First-principles data

[rev-vdW-DF2] CuMnO2 in C2/m: K_0 = 116 GPa [expt.: bulk modulus 116 GPa (monoclinic distorted delafossite, powder, synchrotron XRD in diamond anvil cell)]
[RPBE] alpha-WB in I41/amd: K_0 = 332 GPa [expt.: bulk modulus 381 GPa (powder, radial X-ray diffraction in a diamond anvil cell to 36 GPa)]
[vdW-DF3-opt2] Ca3Ga3TaSi2O14 in P321: K_0 = 108 GPa
[r2SCANh] tetragonal PbWO4: K_0 = 77 GPa [expt.: bulk modulus 64 GPa (scheelite, 298 K, isothermal, K' fixed at 4, high-pressure X-ray diffraction)]
[PBE0] rock-salt AgBr in Fm-3m: K_0 = 39 GPa [expt.: bulk modulus 43.81 GPa (195 K)]
[r2SCAN+D3] Tl3AsSe3 in R3m: K_0 = 23 GPa
[LDA, Reuss's bound, as under hydrostatic pressure] rhombohedral BiFeO3 in R3c: K_0 = 116 GPa [expt.: bulk modulus 100 GPa (powder, synchrotron XRD in a diamond anvil cell at room temperature)]
[PBE+D3] zinc-blende InSb in F-43m: K_0 = 42 GPa [expt.: bulk modulus 47 GPa (zincblende)]
[r2SCAN+D4, Reuss's bound, as under hydrostatic pressure] NbSe3 in P21/m: K_0 = 36 GPa
[HSE06 hybrid DFT] B2 TmCd: K_0 = 63 GPa
[r2SCAN+D4] NaMgF3 in Pnma: K_0 = 79 GPa [expt.: bulk modulus 75.7 GPa (orthorhombic perovskite, 298 K, adiabatic, isotropic average)]
[PET-OMat, Reuss's bound at 300 K, on a structure that the potential relaxed and DFT didn't] GdFeO3 in Pnma: K_0 = 165 GPa [expt.: bulk modulus 182.9 GPa (orthorhombic perovskite, single crystal, high-pressure single-crystal X-ray diffraction)]